Simulation summary

At the PBE level, Ge3Si3N8 (P-6, hexagonal) (-2% isotropic strain within the (0001) plane) (remark: without LO-TO splitting) shows a highest optical phonon frequency at Γ of 1000 cm-1.

At the PBEsol level, GeSiO4 (Pmn21, orthorhombic) (shear strain of +3% between the [001] and [100] directions) (remark: without LO-TO splitting) shows a highest optical phonon frequency at Γ of 896 cm-1.

According to PET-MAD-S 1.6 (machine-learned potential), SnSi3Ge4 (P-4m2, tetragonal) (+1.6% strain along [001], no Poisson relaxation) (remark: without LO-TO splitting) has a highest optical phonon frequency at Γ of 393 cm-1.

At the PBE level, cubic gallium monoarsenide (remark: without LO-TO splitting) shows a highest optical phonon frequency at Γ of 252 cm-1. In the lab, it shows a highest zone-centre phonon of 269 cm⁻¹ (far-infrared ellipsometry).

According to PBEsol, zinc-blende carborundum (remark: without LO-TO splitting) has a highest optical phonon frequency at Γ of 803 cm-1. Experimentally, it has a highest zone-centre phonon of 797.5 cm⁻¹ (3C (zinc blende), 292 K, FTIR reflectance).

According to PBE, nickeline (nickel monoarsenide) (P63/mmc, hexagonal) (-2.4% isotropic strain within the (0001) plane) (remark: without LO-TO splitting) has a highest optical phonon frequency at Γ of 249 cm-1.

At the SevenNet-0 (machine-learned potential) level, Ni3Sn3In (Cm) (remark: without LO-TO splitting) shows a highest optical phonon frequency at Γ of 209 cm-1.

At the PBEsol level, anti-NiAs-type niobium(III) nitride (+1% equibiaxial strain in (0001), other strain components zero) (remark: without LO-TO splitting) shows a highest optical phonon frequency at Γ of 645 cm-1.

According to r²SCAN, rock-salt strontium monotelluride (-0.8% isotropic strain within the (001) plane) (remark: without LO-TO splitting) has a highest optical phonon frequency at Γ of 124 cm-1.

According to PBE, antiperovskite La3AlN (external pressure of 1 GPa) (remark: without LO-TO splitting) has a highest optical phonon frequency at Γ of 314 cm-1.

At the rVV10 level, WTe2 (R3m) (remark: without LO-TO splitting) shows a highest optical phonon frequency at Γ of 228 cm-1.

According to PET-OMat-S (machine-learned potential), HgCd4Te5 (I-4, tetragonal) (remark: without LO-TO splitting) has a highest optical phonon frequency at Γ of 140 cm-1.

According to LDA, Ga2CS (P3m1, trigonal) (+3% isotropic strain within the (0001) plane) (remark: without LO-TO splitting) has a highest optical phonon frequency at Γ of 640 cm-1.

At the PET-OMat-S (machine-learned potential) level, MgCdTe2 (P-4m2) (-2.4% uniaxial strain along [001]) (remark: without LO-TO splitting) shows a highest optical phonon frequency at Γ of 244 cm-1.

According to r²SCAN, α-trimagnesium diantimonide (remark: without LO-TO splitting) has a highest optical phonon frequency at Γ of 251 cm-1.

According to PBE+D3(BJ), RbGeBr2I (P4/mmm, tetragonal) (remark: without LO-TO splitting) has a highest optical phonon frequency at Γ of 77 cm-1.